DFT results

Ta2NbGe6 (C222) was studied in GGA-PBE, where its DOS near E_F (about ±0.2 eV) equals 0.392 states/eV per atom.
Within r²SCAN, an atomically thin sheet of ordered W0.5Mo0.5Se2 (Pmma) (2L) is found to have an ionization potential of 5.20 eV.
Within GGA-PBEsol, LiTiO2 (I41/amd) (remark: doubtful: it includes the strain energy of another functional's geometry) is found to have a formation energy per atom of -2.75 eV/atom.
Si-site Ga (site 1 of 2) in ordered Sn0.5Ge1.5SiN4 (Pm) (on 1 of 4 sublattice sites) was studied in PET-OMat-S (machine-learned potential), where its substitution energy equals 2.40 eV.
Within GGA-PBEsol, H-site O in Li4RhH4 (I4/m) (on 1 of 16 sublattice sites) is found to have a unit cell dimension a of 6.261 Å, a lattice parameter c of 3.997 Å, an average distance from the dopant site to its nearest neighbor of 1.821 Å and a relative change in volume per atom of 0.270 %.
The neutral Cu interstitial in ordered ScIn0.5Ga0.5O3 (P-3m1) (30-atom supercell, elemental reference states) was studied in GGA-PBEsol, where its ΔE_f equals 1.69 eV.
delta-AuSn(10-10) surface (P63/mmc) (7.5 Å thick) was studied in GGA-PBEsol, where its average nearest-neighbor distance equals 2.778 Å, its vertical distance between the film's topmost and bottommost nuclei equals 5.805 Å and its minimum interatomic distance equals 2.765 Å.
When MnO2 (P42/mnm) is measured, the ordered moment is 2.34 μB (for Mn). Within GGA-PBE, R-manganese dioxide (remark: not the ground state) is found to have a largest local magnetic moment (spin contribution) of 2.465 μB.
Within MACE-MPA-0 (machine-learned potential), ordered Tm2Cd0.5Hg0.5S4 (F-43m) is found to have a cell volume per atom of 25.3 Å³ per atom.
Sc2CSe(11-20) surface (R-3m) (3.5 Å thick) was studied in GGA-PBEsol, where its E_vac − E_CBM equals 2.78 eV.
The neutral As self-interstitial in Al6As5Sb (P3m1) (36-atom supercell, elemental reference states) was studied in GGA-PBEsol (remark: doubtful: it includes the strain energy of another functional's geometry), where its ΔE_f equals 2.33 eV.
Cu3Al2(100) surface (C2/m) (10.6 Å thick) was studied in GGA-PBEsol, where its DOS near E_F (about ±0.2 eV) equals 0.298 states/eV per atom.
Experiment gives bulk LiBr (NaCl structure, Fm-3m) a band gap of 7.6 eV. rocksalt lithium bromide(001) surface (16.5 Å thick) was studied in r²SCAN, where its calculated E_g^dir equals 5.769 eV.
Within PBE+D3(BJ), a sheet of In2SeS (R3m) (4 layers) (remark: doubtful) is found to have an E_vac − E_CBM of 4.53 eV.
W6C5(110) surface (C2/m) (8.7 Å thick) was studied in GGA-PBEsol, where its vacuum work function equals 4.45 eV.
Within GGA-PBE, PtCuO2(110) surface (Pmna) (4.9 Å thick) is found to have a calculated band gap E_g of 0.00 eV.